First-principles data

Q: What does PBE+D3(BJ) give for MoW3Se8 (space group Imm2, No. 44) (biaxially strained by -1% in the (001) plane)?
A: The calculated Eg (direct) is 1.161 eV.

Task: estimate the HSE06@PBE result for cubic GeTe.
Answer: calculated Eg (direct) 0.504 eV

Task: estimate the GGA-PBEsol result for CaIrO3-type MgNaF3.
Answer: calculated Eg (direct) 6.725 eV

Task: estimate the GGA-PBE result for Mg4As2O9 (space group P-3c1).
Answer: calculated Eg (direct) 3.163 eV

Q: What does GGA-PBE give for GeSiO4 (space group P63) (at 3 GPa)?
A: The calculated Eg (direct) is 4.441 eV.

Q: What does HSEsol give for Zn3Cd2S3Se2 (space group R3m, No. 160)?
A: The calculated Eg (direct) is 2.186 eV.

Q: What does r²SCAN give for hexagonal La2O3 (space group P-3m1)?
A: The calculated Eg (direct) is 4.345 eV.
Measurements on La2O3 (C-form, Ia-3) find an optical gap of 5.6 eV (film, onset of strong absorption, UV absorption edge).

Q: What does GGA-PBEsol give for ScLaS3 (space group Pnma, No. 62) (biaxially strained by -0.75% in the (010) plane)?
A: The calculated Eg (direct) is 1.628 eV.

Q: What does GGA-PBEsol give for Nb2YLaO8 (space group C2, No. 5) (biaxially strained by +3% in the (010) plane)?
A: The calculated Eg (direct) is 3.663 eV.

Task: estimate the HSEsol result for ScLaBr4Cl2 (space group Pm, No. 6) (uniaxially strained by +0.75% along [001]).
Answer: calculated Eg (direct) 3.595 eV

Task: estimate the WC result for BiKO2 (space group R-3m, No. 166) (at 15 gigapascals).
Answer: calculated Eg (direct) 1.618 eV

Q: What does PBE0@PBE give for Sr2CP2Cl2 (space group C2/m, No. 12)?
A: The calculated Eg (direct) is 3.074 eV.

Q: What does PBE0 give for AlIn2As2Sb (space group P3m1, No. 156) (at 4 gigapascals)?
A: The calculated Eg (direct) is 0.979 eV.

Task: estimate the GW (G₀W₀@PBE) result for NbTaK2O6 (space group P4mm, No. 99).
Answer: calculated Eg (direct) 3.576 eV

Task: estimate the HSE06@PBE result for PdPtF8 (space group C2, No. 5) (uniaxially strained by -0.5% along [100]).
Answer: calculated Eg (direct) 2.447 eV

Task: estimate the GGA-PBEsol result for GaAlSc2O6 (space group R3, No. 146).
Answer: calculated Eg (direct) 4.766 eV

Q: What does PBE+D3 give for Ca2SSe (space group P-6m2)?
A: The calculated Eg (direct) is 2.824 eV.

Task: estimate the r²SCAN result for ZrPbO3 (space group Pm-3m, No. 221) (in the unit cell of PbTiO3).
Answer: calculated Eg (direct) 2.913 eV

Q: What does PBE0@PBE give for Na2SO (space group P31m, No. 157) (biaxially strained by -2% in the (0001) plane)?
A: The calculated Eg (direct) is 3.555 eV.

Q: What does optB88-vdW give for TiZrBa2O6 (space group P4/mmm, No. 123) (uniaxially strained by +3% along [110], zero transverse strain)?
A: The calculated Eg (direct) is 1.915 eV.

Task: estimate the HSE result for cubic TiSrO3 (space group Pm-3m, No. 221) (uniaxially strained by +0.5% along [111]).
Answer: calculated Eg (direct) 3.753 eV
Measurements on unstrained TiSrO3 (cubic perovskite, Pm-3m) find a smallest direct gap of 3.77 eV (single crystal, 300 K, spectroscopic ellipsometry).

Q: What does HSE06@PBE give for PtRb2S2 (space group Immm, No. 71)?
A: The calculated Eg (direct) is 2.903 eV.

Task: estimate the GW (G₀W₀@PBE) result for rock-salt NaBr (uniaxially strained by +2% along [001]).
Answer: calculated Eg (direct) 6.380 eV
In the lab, unstrained NaBr (Fm-3m) shows a band gap of 7.7 eV (single crystal).

Q: What does HSEsol give for CoZrAs (space group F-43m, No. 216)?
A: The calculated Eg (direct) is 2.650 eV.

Task: estimate the B3PW91 result for AlInPAs (space group R3m, No. 160).
Answer: calculated Eg (direct) 2.356 eV

Task: estimate the GW (G₀W₀@PBE) result for Ga2PAs (space group P-4m2).
Answer: calculated Eg (direct) 1.813 eV
In the lab, GaP0.5As0.5 (alloy, F-43m) shows a smallest direct gap of 2.04 eV (polycrystal, 1e+17 carriers per cm³, 300 K, electroreflectance).

Task: estimate the r²SCAN result for ZnBaAsF (space group P4/nmm, No. 129) (uniaxially strained by -1.6% along [100]).
Answer: calculated Eg (direct) 0.593 eV

Task: estimate the RPBE result for a 2D form of InGe2SbS5.
Answer: calculated Eg (direct) 0.886 eV

Q: What does HSE give for Sn2Pd2TiZr (space group P-4m2, No. 115)?
A: The calculated Eg (direct) is 0.767 eV.

Q: What does GGA-PBE give for Mg2KRbF6 (space group P4/mmm, No. 123) (biaxially strained by -2.4% in the (001) plane)?
A: The calculated Eg (direct) is 7.209 eV.

Task: estimate the HSE06@PBE result for CaGaGeH (space group P3m1).
Answer: calculated Eg (direct) 1.331 eV

Task: estimate the WC result for stishovite (SiO2) (space group P42/mnm) (-1.2% uniaxial strain along [110]).
Answer: calculated Eg (direct) 5.437 eV
In the lab, unstrained SiO2 (P42/mnm) shows an optical gap of 8.75 eV (single crystal, 290 K, optical absorption threshold).